First-principles data

When Cd3Zn5 (space group Pmm2, No. 25) (at 6 GPa) is calculated with GGA-PBEsol, the lattice constant a is 2.818 Å, the lattice constant b is 8.942 Å, the lattice constant c is 4.950 Å, the density is 8.841 g/cm³, the mean distance to the nearest neighbour is 2.719 Å and the shortest distance from Cd to its first shell of neighbours is 2.734 Å.
When BiNbO6Sr2 (space group I4/m, No. 87) is calculated with r²SCAN, the lattice constant a is 5.875 Å, the lattice constant c is 8.585 Å, the density is 6.423 g/cm³ and the mean distance to the nearest neighbour is 2.146 Å.
When Hf2O8SiSn (space group Pm, No. 6) is calculated with r²SCAN, the lattice constant a is 4.625 Å, the lattice constant b is 3.104 Å, the lattice constant c is 9.331 Å, the density is 7.835 g/cm³, the mean distance to the nearest neighbour is 1.944 Å and the β of the conventional cell is 91.21 °.
We ran PBE+D3(BJ) on HfS4Zr (space group P-3m1, No. 164) (-1.2% biaxial strain in the (0001) plane) and found that its lattice constant a is 3.573 Å, its lattice constant c is 23.05 Å, its density is 5.187 g/cm³, its mean distance to the nearest neighbour is 2.537 Å, its shortest distance from Zr to its first shell of neighbours is 2.544 Å and its longest distance from Zr to its first shell of neighbours is 2.544 Å.
When Al2Ir (space group P4/mmm, No. 123) (+1.5% uniaxial strain along [110]) is calculated with GGA-PBEsol, the lattice constant a is 4.270 Å, the lattice constant c is 2.793 Å, the density is 8.028 g/cm³, the mean distance to the nearest neighbour is 2.551 Å, the shortest distance from Al to its first shell of neighbours is 2.551 Å and the longest distance from Al to its first shell of neighbours is 3.056 Å.
When ThCu2Sn2 (space group P4/nmm) is calculated with r²SCAN, the lattice constant a is 4.441 Å, the lattice constant c is 10.54 Å, the density is 9.533 g/cm³ and the mean distance to the nearest neighbour is 2.715 Å.
When Ba2F12Ni2V (space group P-1, No. 2) is calculated with PBE+U, the lattice constant a is 5.371 Å, the lattice constant b is 7.148 Å and the lattice constant c is 7.480 Å.
When YReRu2Si2 (space group Cmmm) (+1% uniaxial strain along [100]) is calculated with GGA-PBE, the lattice constant a is 5.635 Å, the lattice constant b is 9.314 Å, the lattice constant c is 3.771 Å, the density is 8.951 g/cm³, the mean distance to the nearest neighbour is 2.562 Å and the shortest distance from Re to its first shell of neighbours is 2.478 Å.
We ran GGA-PBEsol on HfO4V (space group Cmmm, No. 65) (+3% biaxial strain in the (001) plane) and found that its lattice constant a is 6.722 Å, its lattice constant b is 6.787 Å, its lattice constant c is 3.008 Å, its density is 7.101 g/cm³, its mean distance to the nearest neighbour is 1.977 Å and its shortest distance from V to its first shell of neighbours is 1.955 Å.
When Al7As4P3 (space group C2, No. 5) (-1% biaxial strain in the (001) plane) is calculated with GGA-PBE, the lattice constant a is 12.46 Å, the lattice constant b is 5.577 Å, the lattice constant c is 8.979 Å, the density is 3.127 g/cm³, the mean distance to the nearest neighbour is 2.403 Å and the shortest distance from As to its first shell of neighbours is 2.457 Å.
When AlGa3N4 (space group Pm, No. 6) is calculated with GGA-PBEsol, the lattice constant a is 5.142 Å, the lattice constant b is 3.164 Å, the lattice constant c is 5.476 Å, the density is 5.446 g/cm³, the mean distance to the nearest neighbour is 1.918 Å and the β of the conventional cell is 90.04 °.
When FeMg3YZn (space group Cmmm, No. 65) is calculated with GGA-PBE, the lattice constant a is 12.67 Å, the lattice constant b is 19.46 Å and the lattice constant c is 3.992 Å.
We ran GGA-PBE on Ag3Co3Sn2 (space group Pmm2, No. 25) (+1% biaxial strain in the (100) plane) and found that its lattice constant a is 4.433 Å, its lattice constant b is 5.817 Å, its lattice constant c is 5.157 Å, its density is 9.214 g/cm³, its mean distance to the nearest neighbour is 2.655 Å and its shortest distance from Sn to its first shell of neighbours is 2.684 Å.
We ran GGA-PBEsol on Ba2O6TiZr (space group P4/mmm, No. 123) (+3% biaxial strain in the (001) plane) and found that its lattice constant a is 4.229 Å, its lattice constant c is 8.013 Å, its density is 5.908 g/cm³, its mean distance to the nearest neighbour is 2.199 Å, its shortest distance from Ti to its first shell of neighbours is 1.910 Å and its longest distance from Ti to its first shell of neighbours is 2.114 Å.
We ran r²SCAN on CsRbSiBrI5 (space group Imm2) (+0.8% biaxial strain in the (001) plane) and found that its lattice constant a is 8.134 Å, its lattice constant b is 8.185 Å, its lattice constant c is 11.18 Å, its density is 4.287 g/cm³, its mean distance to the nearest neighbour is 2.923 Å and its shortest distance from Rb to its first shell of neighbours is 4.008 Å.
We ran GGA-PBEsol on normal spinel Ga2MgO4 and found that its lattice constant a is 8.363 Å, its density is 5.173 g/cm³ and its mean distance to the nearest neighbour is 1.980 Å. Experimentally, Ga2MgO4 (Fd-3m) has a = 8.28 Å (spinel, polycrystal) and a density of 5.317 g/cm³ (spinel, single crystal, X-ray density).
When Ge3Ni4Si (space group Pm, No. 6) (+2% uniaxial strain along [010]) is calculated with GGA-PBEsol, the lattice constant a is 5.202 Å, the lattice constant b is 3.502 Å, the lattice constant c is 5.638 Å, the density is 7.773 g/cm³, the mean distance to the nearest neighbour is 2.310 Å and the shortest distance from Si to its first shell of neighbours is 2.260 Å.
When N2NbTa (space group P-6m2, No. 187) is calculated with GGA-PBEsol, the lattice constant a is 2.951 Å, the lattice constant c is 5.534 Å, the density is 12.01 g/cm³ and the mean distance to the nearest neighbour is 2.192 Å.
We ran GGA-PBEsol on CoNiRuSi6 (space group P3m1, No. 156) and found that its lattice constant a is 3.804 Å, its lattice constant c is 9.599 Å, its density is 5.345 g/cm³ and its mean distance to the nearest neighbour is 2.312 Å.
We ran DFT-LDA on CdSe4Y2 (space group Fd-3m, No. 227) and found that its lattice constant a is 11.48 Å, its density is 5.324 g/cm³, its mean distance to the nearest neighbour is 2.660 Å, its shortest distance from Y to its first shell of neighbours is 2.804 Å and its longest distance from Y to its first shell of neighbours is 2.804 Å. In the lab, CdSe4Y2 (Fd-3m) shows a = 11.65 Å (spinel).
We ran GGA-PBEsol on Ge2Mo (space group Pnma, No. 62) and found that its lattice constant a is 6.322 Å, its lattice constant b is 3.435 Å, its lattice constant c is 8.550 Å, its density is 8.630 g/cm³, its mean distance to the nearest neighbour is 2.577 Å and its shortest distance from Mo to its first shell of neighbours is 2.562 Å. Experiment gives it a = 6.343, b = 3.451, c = 8.582 Å (diffraction, on the paper's own axes). Experiment gives Ge2Mo (β, MoSi2 type, I4/mmm) a density of 8.91 g/cm³ (X-ray).
We ran GGA-PBE on Fe4La2SbSi3 (space group P4mm, No. 99) and found that its lattice constant a is 4.101 Å and its lattice constant c is 10.30 Å.
When Au5CuSn6 (space group P-3m1, No. 164) (-0.8% biaxial strain in the (0001) plane) is calculated with r²SCAN, the lattice constant a is 4.291 Å, the lattice constant c is 16.53 Å, the density is 11.09 g/cm³, the mean distance to the nearest neighbour is 2.765 Å, the shortest distance from Au to its first shell of neighbours is 2.595 Å and the longest distance from Au to its first shell of neighbours is 2.863 Å.
We ran GGA-PBE on Al2BaHfO6 (space group P4/mmm, No. 123) and found that its lattice constant a is 3.775 Å, its lattice constant c is 7.524 Å, its density is 7.214 g/cm³ and its mean distance to the nearest neighbour is 2.011 Å.
We ran GGA-PBEsol on LiMn4O8 (space group R-3m) (-1% uniaxial strain along [0001]) and found that its lattice constant a is 5.639 Å, its lattice constant c is 14.88 Å, its density is 4.312 g/cm³, its mean distance to the nearest neighbour is 1.922 Å, its shortest distance from O to its first shell of neighbours is 1.892 Å and its longest distance from O to its first shell of neighbours is 1.926 Å.
When TiTaAl2 (space group Pmmm) is calculated with GGA-PBEsol, the lattice constant a is 2.814 Å, the lattice constant b is 4.062 Å, the lattice constant c is 5.615 Å, the density is 7.317 g/cm³ and the mean distance to the nearest neighbour is 2.798 Å.
When HfO8Si2Zr (space group I-4, No. 82) (-1% uniaxial strain along [001]) is calculated with GGA-PBEsol, the lattice constant a is 4.739 Å, the lattice constant c is 10.33 Å, the density is 6.496 g/cm³, the mean distance to the nearest neighbour is 1.738 Å, the shortest distance from Si to its first shell of neighbours is 1.658 Å and the longest distance from Si to its first shell of neighbours is 1.658 Å.
We ran PBE+U on Ag5Eu3Mn (space group R-3, No. 148) and found that its lattice constant a is 8.923 Å and its lattice constant c is 19.91 Å.
We ran GGA-PBEsol on NbO5Ta (space group Pm, No. 6) and found that its lattice constant a is 3.840 Å, its lattice constant b is 3.856 Å, its lattice constant c is 6.775 Å, its density is 6.095 g/cm³, its mean distance to the nearest neighbour is 1.923 Å and its β of the conventional cell is 106.1 °.
When AlCaLiP2 (space group Pmmm, No. 47) (-0.75% biaxial strain in the (001) plane) is calculated with GGA-PBE, the lattice constant a is 3.787 Å, the lattice constant b is 4.973 Å, the lattice constant c is 6.387 Å, the density is 1.876 g/cm³, the mean distance to the nearest neighbour is 2.567 Å and the shortest distance from Al to its first shell of neighbours is 2.453 Å.
We ran PBE+U on Gd2Se5SrZn (space group I4/mcm, No. 140) and found that its lattice constant a is 8.048 Å and its lattice constant c is 14.17 Å.
We ran GGA-PBEsol on Co2Si2Zr (space group I4/mmm, No. 139) and found that its lattice constant a is 3.705 Å, its lattice constant c is 9.584 Å, its density is 6.698 g/cm³, its mean distance to the nearest neighbour is 2.350 Å, its shortest distance from Si to its first shell of neighbours is 2.221 Å and its longest distance from Si to its first shell of neighbours is 2.342 Å.